First-principles data

rhombohedral potassium niobate [R3m] by GW (G0W0 from PBE) => calculated E_g 3.76 eV
CsCl-type LiPb by PET-MAD-S 1.6 (machine-learned potential) => V/N 22.3 Å^3/atom; vs experiment: volume 21.84 Å³/atom (diffraction)
Cd₃PBi [P3m1], at 2 GPa by CHGNet 0.3.0 (machine-learned potential) => V/N 25.5 Å^3/atom
MnS (manganese(II) sulfide) [R-3m], ε_biax = -0.8% in the (0001) plane by PBEsol => a-axis length 3.544 Å, c-axis length 8.717 Å, calculated density 4.571 g/cm3, avg. NN distance r_NN 2.509 Å, minimum first-shell distance around Mn 2.509 Å, distance from manganese to the furthest atom in its first coordination sphere 2.509 Å; vs experiment: unstrained MnS (Fm-3m): density 3990 kg/m³ (298 K)
LaBi₂FeO₆ [R3] by r2SCAN => formation energy per atom -1.92 eV/atom
Mg₂CdZnO₄ [Pm], ε_biax = -0.8% in the (001) plane by HSE06@PBE => calculated minimum direct band gap 2.775 eV
YLaAl₂Si₂ [Imm2] by r2SCAN (remark: doubtful) => DOS near E_F (about ±0.2 eV) 0.138 states/eV per atom
Hf3Ti2N5 [R-3m], +2% uniaxial strain along [0001] by PET-OMat-S (machine-learned potential) => V/N 11.0 Å^3/atom
ZrCo₆Ge₃Si₃ [P-6m2], ε_biax = +2% in the (0001) plane by r2SCAN => strain-induced change in total energy 10.34 meV/atom, average in-plane stress (tensile positive) 6.552 GPa
C40 titanium disilicide by MACE-MPA-0 (machine-learned potential) => V/N 13.9 Å^3/atom; vs experiment: TiSi2 (Fddd): volume 14.14 Å³/atom (diffraction)
Sr₂FeVO₆ [P4/mmm] by PET-OMat-S (machine-learned potential) => elastic tensor component C44 93.98 GPa
BN (boron nitride) [P-6m2], -1% axial strain in the [11-20] direction by GFN1-xTB (tight binding) => lowest q = 0 optical phonon frequency ν_opt (minus sign if imaginary) 10.68 1/cm